DFT results

When CdTe (F-43m) is measured, the volume is 34.01 Å³/atom (diffraction).
Q: What does PET-MAD-S 1.6 (machine-learned potential) give for orthorhombic CdTe (cadmium(II) telluride) (space group #62)?
A: The V/N is 34.6 Å^3/atom.

Q: What does GGA-PBEsol give for tetragonal Ba$_3$Sc$_2$Cu$_2$O$_5$S$_2$ (space group #139) (-0.75% uniaxial strain along [001])?
A: The V/N is 16.1 Å^3/atom.

Task: estimate the r2SCAN+D3(BJ)-ATM result for orthorhombic MgYNO (space group #26).
Answer: V/N 14.3 Å^3/atom

Task: estimate the r2SCAN+SOC result for Ca2SnSb2 (space group Immm).
Answer: V/N 29.5 Å^3/atom

Experimentally, unstrained HgTe (F-43m) has a volume of 34.01 Å³/atom (diffraction).
Task: estimate the rVV10 result for HgTe (space group F-43m) (-2.4% biaxial strain in the (001) plane).
Answer: V/N 36.9 Å^3/atom

Q: What does LDA give for trigonal Pd$_2$CuAl$_3$ (space group #164)?
A: The V/N is 13.4 Å^3/atom.

Task: estimate the rVV10 result for monoclinic ordered SnSe$_{0.5}$S$_{0.5}$ (space group #6).
Answer: V/N 27.2 Å^3/atom

Task: estimate the r²SCAN result for cubic Sr$_3$FeO (space group #221).
Answer: V/N 27.2 Å^3/atom